First-principles data

compound & symmetry & system & lab value & functional & remark & result \\
\hline
C4 Hf1 Ti2 W1 & R-3m, No. 166 & N on the C site (N_C) (next to 3 Hf and 3 Ti), 1 in 16 & - & DFT-PBEsol & doubtful: the cells may differ in a second way, such as a distortion that only some of them made, so their differences needn't come from the stated change & N(E) within ~0.4 eV of E_F 0.274 states/eV per atom \\
Au2 Ti1 & I4/mmm, No. 139 & W on the Au site (W_Au), 1 in 18 & - & DFT-r2SCAN & - & N(E) within ~0.4 eV of E_F 0.513 states/eV per atom; DOS spin polarization near E_F 13.07 %; net magnetic moment of the simulation cell (spin only) 2.1 μB; highest spin moment of any atom 0.911 μB \\
Au1 Ga1 Ti1 Zn1 & P-1, No. 2 & - & - & BEEF-vdW & - & N(E) within ~0.4 eV of E_F 0.662 states/eV per atom \\
Rh1 Ru1 Sn1 Zn1 & F-43m, No. 216 & Al on the Zn site (Al_Zn), 1 in 8 & - & r2SCAN+D3(BJ) & - & N(E) within ~0.4 eV of E_F 0.286 states/eV per atom \\
CrNi7 & Fm-3m & - & - & DFT-PBEsol & - & N(E) within ~0.4 eV of E_F 1.562 states/eV per atom; DOS spin polarization near E_F -7.24 %; highest spin moment of any atom 1.886 μB \\
A15 Mo3Pt & - & Co on the Pt site (Co_Pt), 1 in 8 & - & DFT-HSE06 & - & N(E) within ~0.4 eV of E_F 0.743 states/eV per atom; DOS spin polarization near E_F -2.85 %; net magnetic moment of the simulation cell (spin only) 3.634 μB; highest spin moment of any atom 2.333 μB \\
Ir1 Sn2 Zr6 & P-62m, No. 189 & Sb on the Sn site (Sb_Sn), 1 in 6 & - & MVS & - & N(E) within ~0.4 eV of E_F 0.825 states/eV per atom \\
Fe1 Mn1 P2 Zr1 & I-4m2, No. 119 & neutral antisite P on the Mn sublattice (P_Mn), 25-atom cell & - & DFT (LDA) & - & N(E) within ~0.4 eV of E_F 0.585 states/eV per atom \\
Ru1 Si2 V2 & P4/mbm, No. 127 & - & - & SG4 & - & N(E) within ~0.4 eV of E_F 0.940 states/eV per atom \\
Al4 Hf1 Ti2 & I4/mmm, No. 139 & - & - & DFT-PBEsol & - & N(E) within ~0.4 eV of E_F 0.738 states/eV per atom \\
As4 U3 & I-43d, No. 220 & - & ordered moment = 1.82 μB (for U, neutron diffraction) & DFT-r2SCAN & - & N(E) within ~0.4 eV of E_F 0.935 states/eV per atom; DOS spin polarization near E_F 89.53 %; highest spin moment of any atom 2.056 μB \\
Al1 Ba1 Cu1 Si2 & I-4m2, No. 119 & Zn on the Si site (Zn_Si), 1 in 10 & - & r2SCAN+SOC & - & N(E) within ~0.4 eV of E_F 0.212 states/eV per atom \\
L12 Ni3Fe & - & Ru on the Fe site (Ru_Fe), 1 in 8 & - & DFT-PBEsol & - & N(E) within ~0.4 eV of E_F 0.946 states/eV per atom; DOS spin polarization near E_F -53.06 %; net magnetic moment of the simulation cell (spin only) 36.85 μB; highest spin moment of any atom 2.954 μB \\
Ag1 Mo7 & P4/mmm, No. 123 & neutral B in an interstitial position (B_i), 32-atom cell & - & DFT-PBEsol & - & N(E) within ~0.4 eV of E_F 0.790 states/eV per atom \\
Ni7As2Te & I4/mmm & - & - & DFT (LDA) & - & N(E) within ~0.4 eV of E_F 0.745 states/eV per atom \\
Nb8 Pd1 & I4/mmm, No. 139 & neutral Nb monovacancy (V_Nb) (8-fold site), 27-atom cell & - & r2SCAN+rVV10 & - & N(E) within ~0.4 eV of E_F 0.941 states/eV per atom \\
As1 Ge3 La8 Te4 & R-3m, No. 166 & - & - & DFT-r2SCAN & - & N(E) within ~0.4 eV of E_F 0.241 states/eV per atom \\
Co6 Pd1 Pt1 Ti8 & P2/m, No. 10 & - & - & DFT-r2SCAN & - & N(E) within ~0.4 eV of E_F 0.863 states/eV per atom; DOS spin polarization near E_F 26.81 %; highest spin moment of any atom 1.570 μB \\
N1 P3 V5 & P63/mcm, No. 193 & neutral O in an interstitial position (O_i), 36-atom cell & - & HSE12s & - & N(E) within ~0.4 eV of E_F 0.576 states/eV per atom \\
Ca2 In8 Rh1 & P4/mmm, No. 123 & neutral In monovacancy (V_In) (site 2 of 3), 33-atom cell & - & DFT-HSE06 & - & N(E) within ~0.4 eV of E_F 0.358 states/eV per atom \\
Mo2GaC MAX phase & - & Ta on the Mo site (Ta_Mo), 1 in 16 & - & HSE12s & - & N(E) within ~0.4 eV of E_F 0.457 states/eV per atom \\
6H-BaFeO3 & P63/mmc, No. 194 & Cl on the O site (Cl_O) (site 2 of 2), 1 in 18 & - & DFT-HSE06 & doubtful: the cells may differ in a second way, such as a distortion that only some of them made, so their differences needn't come from the stated change & N(E) within ~0.4 eV of E_F 0.000 states/eV per atom; net magnetic moment of the simulation cell (spin only) 19 μB; highest spin moment of any atom 3.992 μB \\
Cu2 In1 & Fd-3m, No. 227 & neutral Cu monovacancy (V_Cu), 24-atom cell & - & DFT-PBEsol & doubtful & N(E) within ~0.4 eV of E_F 0.353 states/eV per atom \\
In1 N1 Ti2 & R3m, No. 160 & - & - & DFT-r2SCAN & - & N(E) within ~0.4 eV of E_F 0.504 states/eV per atom \\
Ir1 Mn1 Pt2 & P4/mmm, No. 123 & neutral antisite Mn on the Pt sublattice (Mn_Pt), 32-atom cell & - & DFT-HSE06 & - & N(E) within ~0.4 eV of E_F 0.534 states/eV per atom; DOS spin polarization near E_F 6.33 %; net magnetic moment of the simulation cell (spin only) 2.918 μB; highest spin moment of any atom 4.308 μB \\
ditantalum silicide (Ta2Si) & I4/mcm, No. 140 & Bi on the Si site (Bi_Si), 1 in 8 & - & DFT-r2SCAN & - & N(E) within ~0.4 eV of E_F 0.573 states/eV per atom \\
C1 Si6 V10 & P-31m, No. 162 & neutral antisite C on the Si sublattice (C_Si), 34-atom cell & - & DFT-HSE06 & - & N(E) within ~0.4 eV of E_F 0.466 states/eV per atom \\
β-MoGe2 & I4/mmm & Mn substituting for Ge, 10% Mn & - & DFT-r2SCAN & - & N(E) within ~0.4 eV of E_F 0.310 states/eV per atom; DOS spin polarization near E_F 33.32 %; net magnetic moment of the simulation cell (spin only) 3.318 μB; highest spin moment of any atom 3.893 μB \\
C1 Si4 & Imm2, No. 44 & As on the Si site (As_Si) (site 2 of 5), 1 in 40 & - & DFT-r2SCAN & - & N(E) within ~0.4 eV of E_F 0.087 states/eV per atom \\
Co2 Hf1 Si2 & I4/mmm, No. 139 & Ag on the Co site (Ag_Co), 1 in 10 & - & r2SCAN+rVV10 & - & N(E) within ~0.4 eV of E_F 0.523 states/eV per atom \\
In2 Mg9 Sn1 & P4/mmm, No. 123 & neutral N in an interstitial position (N_i), 24-atom cell & - & DFT-HSE06 & - & N(E) within ~0.4 eV of E_F 0.350 states/eV per atom \\
Cr3Si-type trimolybdenum silicide & - & - & - & OFR2 & - & N(E) within ~0.4 eV of E_F 0.486 states/eV per atom \\